compound, space group, system, theory, remark, calculated band gap [eV], measured
Ge3Si2C, Cm, -, AM05, -, 0.0, -
InHfBaSi2, Cmmm, -, revTPSS, -, 0.0, -
ScBN2, C2/m, keeping the AlBN2 lattice, r²SCAN, -, 1.7, -
ordered Al0.5In0.5GaS3, R3, -, GGA-PBEsol, -, 0.9, -
Sn2PbBaO6, P4/mmm, -, GW (G0W0 from PBE), -, 2.4, -
SnHgSiO, R3m, -, HSEsol, -, 0.0, -
tetradymite-type Sb2SeTe2, -, ε_biax = +3% in the (0001) plane, HSE, "doubtful: the step to a band edge, which was taken from another method's bands, may not hold here", 0.0, "unstrained Sb2SeTe2 (R-3m): band gap = 0.34 eV (296 K, optical transmission)"
HgCd2STe2, P3m1, -, r²SCAN, doubtful: so small a gap may close between the k-points, 0.1, -
plumbous oxide, -, "2D sheet, +1% equibiaxial in-plane strain", GGA-PBE, -, 2.4, -
WZrS4, P-6m2, ε_biax = +2% in the (0001) plane, r²SCAN, -, 0.0, -
Ag2ReCl6, R-3, ε_biax = -1.6% in the (0001) plane, HSE06@PBE, -, 2.2, -
MnCr2O4, I41md, "+3% biaxial strain in the (100) plane, other dimensions held", WC, -, 1.2, "unstrained MnCr2O4 (Fd-3m): band gap = 2.5 eV (single crystal, 10 K, optical conductivity onset from reflectivity)"
ZnBaAsF, P4/nmm, -, r²SCAN, -, 0.6, -
CrWO6, -, 2D sheet, GGA-PBEsol, -, 0.9, -
GeSc2Se2Te2, P1, -, HSE, -, 0.4, -
Si7C9, Pmm2, external pressure of 2 GPa, r²SCAN, -, 0.0, -